Formula; Symmetry; System; experiment; Method; Remark; Result
Nd8Cr7SbO24; P-1; -; -; r2SCAN+U; 4f moments left out; "max. atomic moment 2.42 μB; volume magnetization μ_0M 0.07 T; energy by which FM order is favored over the best competing order -29.3 meV per magnetic atom"
lisiguangite (PtCuBiS3); -; -; volume = 20.32 Å³/atom (diffraction); r2SCAN+rVV10; -; volume 19.8 A^3/atom
MoV3O6; R3, no. 146; double counting: fixed, kelvin: 600; -; r2SCAN+DMFT at 600 K with a fixed double counting, paramagnetic; -; "band gap of the paramagnetic state from DMFT 0.0 eV; largest single-axis instantaneous local moment from dynamical mean-field theory 2.27 μB"
Sr7Zr8SbB16O48; P1, no. 1; -; -; r2SCAN0; the magnetic order is undecided; net spin moment 0.01 μ_B/atom
Sn3Sc10Te3; P-62m, no. 189; -; -; DFT-r2SCAN; -; "elongation of the equilibrium crystal habit 1; equilibrium crystal shape (ECS) flatness 1.1; proportion of the equilibrium particle surface occupied by the dominant facet type 52 %; weighted surface energy γ̄ (Wulff shape) 0.92 J m-2; formation energy at a particle size of 5 nm -0.686 eV/atom; equilibrium crystal shape (ECS) sphericity Ψ 0.93"
BeZnSi2P4; I-4; interstitial Ni; -; r2SCAN, against HSE06's band edges; -; "donor CTL below the CB minimum 1.59 eV; distance of the deepest charge transition level from the closer band edge 0.38 eV"
wurtz-stannite copper cadmium tin selenide; -; -; -; DFT-r2SCAN; -; "shear modulus μ 22 GPa; E 58 GPa"
disilicon dinitride oxide; Cmc21, no. 36; (110) face, atoms: as cut; -; DFT-r2SCAN; -; "semilocal ionization energy 6.44 eV; electron affinity at the semilocal level 0.86 eV"
RhZr2; I4/mmm, no. 139; -; -; DFT-r2SCAN; -; formation enthalpy -0.59 eV/atom
ruthenium tetraboride; Pmmn, no. 59; (110) face; -; r2SCAN+rVV10; -; surface energy per unit area 2.22 J m-2
Sc3LaSe6; P21/m, no. 11; (30-1) face; -; r2SCAN+rVV10; -; surface energy per unit area 0.62 J m-2
Ti3P-type Ta3Si; -; (110) face; -; the study of adsorption in HSE06+D4 (starting from r2SCAN's structures); -; "adsorption energy ΔE_H calculated with HSE06+D4 -1.13 eV; adsorption energy ΔE_N calculated with HSE06+D4 -1.96 eV; HSE06-D4 adsorption energy of H relative to that of N 0.82 eV"
BiCdNa; Pnma, no. 62; (011) face; -; r2SCAN+rVV10; -; surface energy per unit area 0.48 J m-2
michenerite (PdBiTe); -; (100) face; -; r2SCAN+rVV10; -; WF 4.53 eV
Sn2Te5; C2/m, no. 12; -; -; DFT-r2SCAN; -; "calculated density 5.64 g/cm3; formation energy with respect to competing phases 58 meV per atom; cohesive energy of the solid 2.64 eV/atom"
HgCd2O3; R-3m; -; -; G0W0 with the Wannier-Mott model (from r2SCAN); estimated for the indirect exciton, with the direct one at 1.37 eV, and with the binding by the Wannier-Mott model; calculated E_g^opt (G0W0+BSE) 1.21 eV
Ni2V2O7; P21/c; -; -; r2SCAN+U; -; formation enthalpy -1.99 eV/atom
FeNi4S4; I-42m, no. 121; -; -; DFT-r2SCAN; -; calculated bandgap 0.00 eV
cadmium(II) telluride; P6422, no. 181; -; CdTe (zincblende, F-43m): formation enthalpy = -100.8 kJ/mol (300 K); r2SCAN+rVV10; -; formation enthalpy -0.45 eV/atom
Bi2NiHf4; I4/mcm, no. 140; -; -; DFT-r2SCAN; -; calculated bandgap 0.00 eV
AlZnON; Pmc21, no. 26; -; -; evGW0; -; calculated bandgap 4.36 eV
ZnCeGe2; I4/mmm, no. 139; -; -; DFT-r2SCAN; -; incompressibility 65 GPa
Th4Ru7Sb6; Im-3m; (111) surface; -; r2SCAN+rVV10; -; surface energy per unit area 1.50 J m-2
RuAgF7; P21/c, no. 14; -; -; DFT-HSE06; -; calculated bandgap 2.67 eV
Ruddlesden-Popper distrontium titanate; -; Ga atom occupying a Ti lattice site (GaTi); -; the study of a defect (r2SCAN, against HSE06's band edges, with one trapped carrier's self-interaction removed); -; "ΔH_f of the defect at E_F = E_VBM + E_g/2 in its most favorable growth limit -0.13 eV; defect formation energy at mid-gap on the lowest-energy site under the most favorable growth conditions -0.13 eV"
CuAsTe; Pnma, no. 62; -; -; r2SCANh; -; net spin moment 0.00 μ_B/atom
Ga9Ni2Ca3; Immm, no. 71; -; -; DFT-r2SCAN; -; net spin moment 0.00 μ_B/atom
Sc5GaS4; I4/m; -; -; DFT-r2SCAN; -; calculated bandgap 0.00 eV
ZrHfO; P3m1, no. 156; -; -; DFT-r2SCAN; -; "calculated density 10.08 g/cm3; formation energy with respect to competing phases 72 meV per atom; cohesive energy of the solid 6.85 eV/atom; total DOS at the Fermi energy 0.24 per eV per atom"
WCu3O6; Pa-3, no. 205; (100) face; -; DFT-r2SCAN; -; surface energy per unit area 0.60 J m-2
Mo11W12CrO48; Cmmm, no. 65; -; -; r2SCAN+U; -; volume 11.7 A^3/atom
Nb2O3; C2/c; -; -; DFT-r2SCAN; -; incompressibility 232 GPa